aluminum orthophosphate (AlPO<sub>4</sub>) (P2<sub>1</sub>, monoclinic), (010) biaxial strain, ε = -3%
functional: DFT (LDA)
volume: 12.8 Å3/atom
experiment: unstrained AlPO4 (P3121): volume 12.89 Å³/atom (diffraction)